Compound, Symmetry, Case, Method, Remark, Volume per atom [Å³ per atom], measured
orthorhombic MoZn2, "Cmcm, No. 63", -, N12, -, 15, -
Pt, R-3m, -, PET-MAD-S 1.6 (machine-learned potential), -, 15, Pt (Fm-3m): volume = 15.08 Å³/atom (diffraction)
HfTaNb2S8, C2/m, +3% biaxial strain in the (100) plane, rVV10, -, 21, -
tetragonal Fe2VCSn, "P4/mmm, No. 123", -, r2SCAN, not the ground state, 12, -